Calculated properties

[G0W0@r2SCAN] O15Sr5Ti4Zr (R-3m, #166): calculated band gap by G0W0 = 3.89 eV; vs experimental value: SrTi0.8Zr0.2O3 (alloy, Pm-3m): band gap = 3.19 eV (nanostructure, UV-visible absorption onset)
[G0W0@r2SCAN] P2PtS6 (C2, #5): calculated band gap by G0W0 = 1.95 eV
[G0W0@r2SCAN] Ca2Ga2S3Se2 (P-3m1, #164): calculated band gap by G0W0 = 2.38 eV
[G0W0@r2SCAN] F3InSn (P4/nmm, #129), against: Si: calculated band gap by G0W0 = 5.12 eV